According to r2SCAN meta-GGA, GaAl2RhO6 (R-3, no. 148) has an atomic volume of 9.3 Å³/atom.

At the r²SCAN+rVV10 level, Th3Si5Te (Ama2, no. 40) shows an atomic volume of 23.1 Å³/atom.

At the r2SCAN meta-GGA level, Rb5TeCl3 (R3m, no. 160) shows a formation energy from the elements of -1.81 eV atom⁻¹.

At the HSE06 with spin-orbit coupling level, RbSb4O6I (P6/mmm, no. 191) shows a HSE06 band-gap energy (SOC included) of 3.12 eV, a VBM spin splitting (HSE06) of 0.000 meV, a HSE06 Rashba coefficient αR at the VBM of 0.00 eV Å, a CBM spin splitting (HSE06) of 0.000 meV, an αR (CBM, HSE06) of 0.00 eV Å and a valley splitting at the valence band maximum (HSE06) of 0.000 meV.

According to RPBE, the (11-21) facet of DyRhBi (P-62m, no. 189) has a RPBE ΔE_ads(*H) of -0.50 eV, a *CH3 adsorption energy ΔE from RPBE of 0.59 eV and a RPBE adsorption energy of H relative to that of CH3 of -1.09 eV.

At the r2SCAN meta-GGA level, the (0001) facet of TiRe4OsN2 (P-6m2, no. 187) (another termination) shows a surface energy per unit area of 3.09 J/m2.

At the r²SCAN+rVV10 level, scandium aluminate (P6_3/mmc, no. 194) shows a formation energy from the elements of -3.62 eV atom⁻¹.

According to DFT (PBE), polycrystalline Cu containing 0.105% Zr (grain size 120 nm, Σ5(310) boundaries) has a self-diffusion activation energy in the solute-covered boundary of 1.36 eV and an E_seg of -1.80 eV.

At the DFT (PBEsol) level, CeTh2O6 (P-3m1) shows an atomic volume of 13.9 Å³/atom.

At the r2SCAN meta-GGA level, the (10-1) surface of BaPdTl (C2/m) shows a surface energy per unit area of 0.42 J/m2.

At the r²SCAN+rVV10 level, LiGaO2 (Pna21) shows a net spin moment of 0.00 μ_B/atom.

At the r2SCAN meta-GGA level, β-Li3TaO4 (C2/c) shows an atomic volume of 9.3 Å³/atom. Measurements on it find a volume of 9.43 Å³/atom (293 K, diffraction).